DFT results

Formula & Space group & System & Functional & Result & experimental value \\
\hline
Cu$_{16}$Cd$_8$Si$_7$CSe$_{24}$S$_8$ & Cm, no. 8 & - & r²SCANh & mean atomic volume 21.2 A^3/atom & - \\
V5Ru & Cmmm & - & r²SCAN & mean atomic volume 13.2 A^3/atom & - \\
AgZn$_2$GaSe$_4$ & I$\bar{4}$2m, no. 121 & - & HSE & calculated minimum direct energy gap 1.88 eV & - \\
La$_2$Cu$_2$In & P4/mbm, no. 127 & - & GGA-PBEsol & mean atomic volume 23.2 A^3/atom & volume 24.39 Å³/atom (diffraction) \\
(100)-oriented PrNi$_5$B$_2$ surface & P4/mmm, no. 123 & - & r²SCAN & r2SCAN energy change on adsorption of CH$_4$ without dissociation -0.23 eV & - \\
AgPS & Pnma & interstitial Br & r²SCAN, against HSE06's band edges & donor ionization energy ΔE$_D$ from the conduction band edge 0.38 eV; acceptor ionisation energy (E$_A$ − E$_V$) 0.87 eV; min(E$_T$ − E$_V$, E$_C$ − E$_T$) for the deepest defect level 0.38 eV & - \\
Lu2O2(O2) & C2/m & - & an estimate of Ce³⁺'s light (r²SCAN+U ΔSCF and a learned potential's force constants, scaled to measurement) & est. Ce(III) 5d-to-4f transition energy in emission 2.43 eV & - \\
Mg$_2$HgTe$_3$ & Cc, no. 9 & - & HSE & calculated E$_{gap}$ 2.07 eV & - \\
K2MgZnF6 & Fm-3m & - & r²SCAN+rVV10 & E$_f$ -3.26 eV/atom & - \\
Pd$_4$CuGa & Cmmm, no. 65 & - & r²SCAN & bulk modulus B 175 GPa & - \\
Ni$_{16}$Sn$_{15}$GeO$_{48}$ & R3, no. 146 & - & HSE & mass density 6.71 g cm⁻³; formation energy ΔE$_{cp}$ relative to the most competing phases 53 meV per atom & - \\
RbTaCl$_6$ & R$\bar{3}$, no. 148 & - & HSE & calculated minimum direct energy gap 4.00 eV; bandgap calculated with spin–orbit coupling (SOC) 3.88 eV & - \\
Mg$_2$CdO$_3$ & P$\bar{3}$m1, no. 164 & - & HSE & HSE06 Fermi surface complexity factor for electrons 1; HSE06 electron effective mass along the lightest direction 0.31 mₑ; HSE06 conduction-band effective mass in the heavy-mass direction 0.35 mₑ; assured electron Fermi-surface complexity factor N$_v$*K* at the HSE06 level 1; assured m*$_{DOS}$,e (HSE06) 0.33 mₑ; minimum vertical separation between the two lowest conduction bands near the CBM (HSE06, up to 5 eV) 3.86 eV & - \\
LiMn$_2$Al$_8$ & Pbam, no. 55 & - & r²SCAN & G 44 GPa; modulus of elasticity 112 GPa & - \\
Ag$_2$CdSnSe$_3$S & Cm, no. 8 & - & r²SCAN & mean atomic volume 27.1 A^3/atom & - \\
Ca$_{15}$Cu$_{16}$ZnO$_{32}$ & C2/m, no. 12 & - & r²SCAN+U & mean atomic volume 11.6 A^3/atom & - \\